First-principles data

| Formula | Space group | Case | Theory | Volume [Å³ per atom] | expt. |
|---|---|---|---|---|---|
| ordered In0.8Ga0.2P0.2As0.8 | No. 160 | +4.5% (0001) biaxial strain | PET-OMat-S (machine-learned potential) | 29.7 | - |
| WC-type molybdenum monophosphide | - | - | HSE12s | 14.0 | volume = 14.35 Å³/atom (diffraction) |
| Mg3ZnS2Se2 | R3m | - | DFT-PBEsol | 23.4 | - |
| CsCdAs | C2/m | - | r²SCAN+D3(BJ) | 35.2 | - |
| In2Al2SbAs3 | P-4m2 | -1.5% uniaxial strain along [001] | MACE-MPA-0 (machine-learned potential) | 27.5 | - |
| AuCu2 | No. 71 | - | DFT (LDA) | 13.0 | - |
| indium(II) sulfide (InS) | No. 58 | +0.5% (001) biaxial strain | MACE-MPA-0 (machine-learned potential) | 25.1 | unstrained InS (Pnnm): volume = 23.29 Å³/atom (diffraction) |
| CuIn2 | Fm-3m | - | BEEF-vdW | 22.7 | - |
| ordered Hg0.2Cd0.8S0.2Se0.8 | No. 44 | - | DFT-r2SCAN | 28.3 | - |
| PbTe2 | Pa-3 | - | DFT-r2SCAN | 38.7 | - |
| Li2PdGa | No. 216 | - | PET-OMAD-S (machine-learned potential) | 13.6 | - |
| SrHgSn | No. 186 | - | DFT (LDA) | 27.0 | - |
| BeZn3Se2Te2 | No. 25 | 1.5 GPa | DFT-PBEsol | 23.0 | - |
| ordered TaGa0.5Al0.5 | No. 5 | - | HISS | 16.3 | - |
| CdBiO2Cl | P21/m | - | OFR2 | 18.7 | volume = 18.65 Å³/atom (293 K, diffraction) |
| Cu3Ni3Sn2 | No. 69 | - | DFT-PBEsol | 13.0 | - |